DFT results

PBEsol predicts that 4H-SiC in P6_3mc, hexagonal (-3.6% (0001) biaxial strain) has a lowest optical phonon at the zone centre (negative if imaginary) of 186.4 cm⁻¹, a mean electronic relative permittivity of 7.126, a long-wavelength refractive index (mean over directions) of 2.670 and a birefringence (extraordinary less ordinary index) of 0.112. Measurements on SiC (4-layer polytype, P63mc) find a size of the birefringence of 0.0543 (doped, at 584 nm, interference fringes in a prism). Measurements on unstrained SiC (4H, P63mc) find an electronic permittivity of 6.78 (along c) and a refractive index of 2.64 (at 600 nm).
PBE predicts that cubic YbS in Fm-3m, cubic (keeping the YbSe lattice) (remark: doubtful; without LO-TO splitting) has a highest zone-center phonon frequency of 132 cm⁻¹. Measurements on unstrained YbS (Fm-3m) find a zone-centre TO phonon of 195 cm⁻¹ (300 K).